Q: What does r²SCAN+U and HSE06 give for Fe1 O6 Pd1 Pt2 in Cmmm?
A: The static permittivity is 10.9.

Q: What does r²SCAN + spin-orbit coupling give for hole carriers in Ruddlesden–Popper Ba3Sn2O7?
A: The Seebeck coefficient at 600 K (doping 1e+18 per cm³) is 819 μV/K, the Seebeck coefficient at 600 K (doping 1e+19 per cm³) is 620 μV/K, the Seebeck coefficient at 600 K (doping 1e+20 per cm³) is 422 μV/K and the Seebeck coefficient at 600 K (doping 1e+21 per cm³) is 225 μV/K.

Task: estimate the r2SCAN meta-GGA result for Mo1 O12 Sc6 in R-3.
Answer: highest phonon frequency 808 cm-1, mean phonon frequency 374 cm-1, Debye temperature of the mean phonon frequency 717 K, widest phonon gap 34 cm-1, zero point energy 69.6 meV/atom and isochoric specific heat at 298 K 0.640 J/(g K)

Task: estimate the r2SCAN meta-GGA result for silver pyrotungstate (Ag2W2O7) in P-1 (T = 300 K).
Answer: frequency below which heat is carried in 100 nm grains (50%) 45 cm-1 and frequency below which heat is carried in 100 nm grains (90%) 549 cm-1

Task: estimate the r²SCAN + spin-orbit coupling result for Y2SnTe4 in C2/m (remark: The undoped crystal's own electrons and holes change the coefficient by 10 μV/K or more up to 10¹⁸ per cm³ at 600 K and up to 10¹⁹ at 900 K, and the second set's often at heavier doping and lower temperature too. Those values, of which some even have their sign reversed, hang on the gap, and on giving electrons and holes the same relaxation time. r2SCAN usually makes a gap too narrow. HSE06 gives these bands a gap of 0.77 eV).
Answer: undoped conductivity over relaxation time (best conducting, 300 K) 6e-05 ×10¹⁸ per Ω m s, undoped conductivity over relaxation time (best conducting, 600 K) 0.035 ×10¹⁸ per Ω m s, undoped conductivity over relaxation time (best conducting, 900 K) 0.38 ×10¹⁸ per Ω m s, undoped conductivity over relaxation time (second, 300 K) 4e-05 ×10¹⁸ per Ω m s, undoped conductivity over relaxation time (second, 600 K) 0.029 ×10¹⁸ per Ω m s and undoped conductivity over relaxation time (second, 900 K) 0.34 ×10¹⁸ per Ω m s

Q: What does HSE06 + spin-orbit coupling give for Bi1 Li1 Sr1 in Pnma?
A: The undoped carriers of each sign (300 K) is 4.5e+14 per cm³, the undoped carriers of each sign (600 K) is 1.9e+17 per cm³ and the undoped carriers of each sign (900 K) is 2.1e+18 per cm³.

Q: What does r2SCAN meta-GGA give for tristrontium tungstate (Sr3WO6) in Cc?
A: The spontaneous polarisation is 7.6 μC/cm², the switching barrier upper bound is 18.8 meV/atom, the polar well depth upper bound is 1.2 meV/atom, the ideal switching field upper bound is 111 MV/cm and the non-polar reference's energy above the crystal is 1.2 meV/atom.

Q: What does r²SCAN+rVV10 give for palladous bromide (PdBr2) in C2/c (T = 300 K)?
A: The lattice thermal conductivity within one 100 nm grain (a) is 0.67 W/(m K), the lattice thermal conductivity within one 100 nm grain (b) is 0.66 W/(m K) and the lattice thermal conductivity within one 100 nm grain (c) is 3.6 W/(m K).

Task: estimate the r²SCAN and HSE06 result for Cu1 H1 O5 Se1 Tl1 in P2_1/m.
Answer: electronic permittivity 3.45, ionic permittivity 12.6, refractive index 1.86, birefringence 0.082, reflectance below the gap 0.090 and electronic polarisability 13.3 Å³ per formula unit

Q: What does r2SCAN meta-GGA give for Chevrel-phase YMo6S8?
A: The rms displacement at 298 K (Y, c) is 0.068 Å, the rms displacement at 298 K (Y, perpendicular to c) is 0.285 Å, the rms displacement at 298 K (Mo, c) is 0.060 Å, the rms displacement at 298 K (Mo, perpendicular to c) is 0.065 Å, the rms displacement at 298 K (S, c) is 0.076 Å and the rms displacement at 298 K (S, perpendicular to c) is 0.081 Å.

Q: What does r²SCAN + spin-orbit coupling give for hole carriers in C14H10CdN6S2 in P-1?
A: The Seebeck coefficient at 900 K (doping 1e+18 per cm³) is 757 μV/K, the Seebeck coefficient at 900 K (doping 1e+19 per cm³) is 559 μV/K, the Seebeck coefficient at 900 K (doping 1e+20 per cm³) is 362 μV/K and the Seebeck coefficient at 900 K (doping 1e+21 per cm³) is 175 μV/K.

Q: What does r2SCAN meta-GGA give for C1 Ga6 Nb10 in P-31m?
A: The mean phonon frequency (Nb) is 180 cm-1, the mean phonon frequency (Ga) is 193 cm-1 and the mean phonon frequency (C) is 513 cm-1.

Q: What does r²SCAN+rVV10 give for Ga2S3 in I41md (at 600 K)?
A: The lattice thermal conductivity (a) is 2.5 W/(m K), the lattice thermal conductivity (b) is 2.5 W/(m K) and the lattice thermal conductivity (c) is 2.1 W/(m K).

Q: What does r2SCAN meta-GGA give for Fe1 La1 N2 in P3_121 (T = 300 K)?
A: The lattice thermal conductivity within one 100 nm grain (a) is 3.5 W/(m K), the lattice thermal conductivity within one 100 nm grain (b) is 3.5 W/(m K) and the lattice thermal conductivity within one 100 nm grain (c) is 4.8 W/(m K).

Task: estimate the HSE06 + spin-orbit coupling result for n-type conduction in Li4 N6 Si2 Sr3 in C2/m.
Answer: Seebeck coefficient at 600 K (doping 1e+18 per cm³) -594 μV/K, Seebeck coefficient at 600 K (doping 1e+19 per cm³) -396 μV/K, Seebeck coefficient at 600 K (doping 1e+20 per cm³) -203 μV/K and Seebeck coefficient at 600 K (doping 1e+21 per cm³) -61 μV/K

Q: What does r²SCAN + spin-orbit coupling give for hole carriers in rhombohedral diantimony tritelluride in R-3m (remark: The undoped crystal's own electrons and holes change the coefficient by 10 μV/K or more up to 10¹⁸ per cm³ at 300 K, up to 10¹⁹ at 600 K and up to 10²⁰ at 900 K, and the second set's often at heavier doping and lower temperature too. Those values hang on the gap, and on giving electrons and holes the same relaxation time. r2SCAN usually makes a gap too narrow. HSE06 gives these bands a gap of 0.05 eV)?
A: The Seebeck coefficient at 900 K (doping 1e+18 per cm³) is 43 μV/K, the Seebeck coefficient at 900 K (doping 1e+19 per cm³) is 81 μV/K, the Seebeck coefficient at 900 K (doping 1e+20 per cm³) is 198 μV/K and the Seebeck coefficient at 900 K (doping 1e+21 per cm³) is 94 μV/K.

Task: estimate the r2SCAN meta-GGA result for RbCON4H in P-1.
Answer: mean phonon frequency (Rb) 74 cm-1, mean phonon frequency (C) 962 cm-1, mean phonon frequency (O) 467 cm-1, mean phonon frequency (N) 706 cm-1 and mean phonon frequency (H) 1674 cm-1

Q: What does r²SCAN+rVV10 give for Ce1 K3 Se6 Y2 in C2/m?
A: The mean phonon frequency (K) is 123 cm-1, the mean phonon frequency (Ce) is 113 cm-1, the mean phonon frequency (Y) is 139 cm-1 and the mean phonon frequency (Se) is 129 cm-1.

Task: estimate the r2SCAN meta-GGA result for Cu4 La3 O2 P4 in I4/mmm.
Answer: vibrational free energy (50 K) 37 meV/atom, vibrational free energy (100 K) 33 meV/atom, vibrational free energy (200 K) 16 meV/atom, vibrational free energy (298 K) -12 meV/atom, vibrational free energy (600 K) -138 meV/atom and vibrational free energy (1000 K) -364 meV/atom

Q: What does r²SCAN + spin-orbit coupling give for holes in BaAg2SnS4 in I222 (remark: The undoped crystal's own electrons and holes change the coefficient by 10 μV/K or more up to 10¹⁸ per cm³ at 900 K, and the second set's often at heavier doping and lower temperature too. Those values hang on the gap, and on giving electrons and holes the same relaxation time. r2SCAN usually makes a gap too narrow. HSE06 gives these bands a gap of 1.38 eV)?
A: The Seebeck coefficient at 900 K (doping 1e+18 per cm³) is 480 μV/K, the Seebeck coefficient at 900 K (doping 1e+19 per cm³) is 355 μV/K and the Seebeck coefficient at 900 K (doping 1e+20 per cm³) is 172 μV/K.

Task: estimate the r²SCAN + spin-orbit coupling result for Pd1 Si1 Ti1 in Pnma (remark: The undoped crystal's own electrons and holes change the coefficient by 10 μV/K or more up to 10²¹ per cm³ at 300 K, up to 10²¹ at 600 K and up to 10²¹ at 900 K, and the second set's often at heavier doping and lower temperature too. Those values hang on the overlap, and on giving electrons and holes the same relaxation time. HSE06 gives these bands no gap).
Answer: undoped Seebeck coefficient (300 K) 36 μV/K, undoped Seebeck coefficient (600 K) 23 μV/K and undoped Seebeck coefficient (900 K) 12 μV/K

Q: What does r2SCAN meta-GGA give for the V 2p core level of Cr3Si-type V3As (reference: vanadium, in space group 229)?
A: The binding energy from the Fermi level is 512.25 eV, the binding energy shift is 0.15 eV, the initial state part of the shift is 0.05 eV and the screening part of the shift is 0.11 eV.

Task: estimate the r2SCAN meta-GGA result for NH4LiBeF4 in Pna21.
Answer: powder d 0.07 pm/V, largest d with pump and harmonic polarised alike 0.11 pm/V and Miller ratio 0.106 pm/V

Task: estimate the r2SCAN meta-GGA result for Ca3 Cr1 N3 in Cmcm (T = 300 K).
Answer: median free path (heat carriers) 39 nm, median speed (heat carriers) 3.7 km/s and median lifetime (heat carriers) 8.5 ps

Task: estimate the r²SCAN+rVV10 result for Au1 Ga1 Se2 in Cc.
Answer: highest phonon frequency 281 cm-1, highest longitudinal phonon frequency at gamma 281 cm-1, mean phonon frequency 141 cm-1, Debye temperature of the mean phonon frequency 270 K, widest phonon gap 33 cm-1 and zero point energy 26.2 meV/atom

Q: What does r²SCAN + spin-orbit coupling give for hole carriers in olivine-type Mg2SiS4?
A: The Seebeck coefficient at 300 K (doping 1e+18 per cm³) is 505 μV/K, the Seebeck coefficient at 300 K (doping 1e+19 per cm³) is 309 μV/K, the Seebeck coefficient at 300 K (doping 1e+20 per cm³) is 134 μV/K and the Seebeck coefficient at 300 K (doping 1e+21 per cm³) is 51 μV/K.

Task: estimate the HSE06 hybrid DFT result for strontium thiocyanate (Sr(SCN)2) in C2/c.
Answer: electronic permittivity 3.18, refractive index 1.78, birefringence 0.295, reflectance below the gap 0.079 and electronic polarisability 13.5 Å³ per formula unit

Task: estimate the r2SCAN meta-GGA result for Cd2ZnO3 in Imm2 (at 300 K).
Answer: frequency below which heat is carried in 100 nm grains (50%) 63 cm-1 and frequency below which heat is carried in 100 nm grains (90%) 151 cm-1

Task: estimate the r²SCAN+rVV10 result for Ba3Se2S in P-3m1 (at 600 K).
Answer: lattice thermal conductivity 2.6 W/(m K), isotopically pure lattice thermal conductivity 2.6 W/(m K), lattice thermal conductivity in 100 nm grains 2.0 W/(m K), lattice thermal diffusivity 2.2 mm²/s, isochoric heat capacity 1.18 MJ/(m³ K) and heat capacity weighted anharmonic linewidth percent of frequency 3.7

Task: estimate the r2SCAN meta-GGA result for C1 Si3 Ti5 in P6_3/mcm.
Answer: plasma energy 3.2 eV, root mean square Fermi speed 0.31 ×10⁶ m/s, states of both spins at Fermi level 0.55 per eV per atom, electron phonon coupling lambda 0.61, transport electron phonon coupling 0.58 and phonon energy below which half of the transport coupling lies 20 meV

Q: What does r²SCAN+U and HSE06 give for Fe1 Nd3 O6 in Cmc2_1?
A: The highest polar longitudinal frequency is 657 cm-1.

Q: What does r2SCAN meta-GGA give for hexagonal Al4SiC4?
A: The thermal expansion at 300 K (a) is 3.8 ppm/K, the thermal expansion at 300 K (b) is 3.8 ppm/K and the thermal expansion at 300 K (c) is 6.6 ppm/K.
In the lab, it shows a linear thermal expansion coefficient of 6.2 10⁻⁶/K and a linear thermal expansion coefficient of 7.16 10⁻⁶/K (polycrystal, 295 to 1473 K).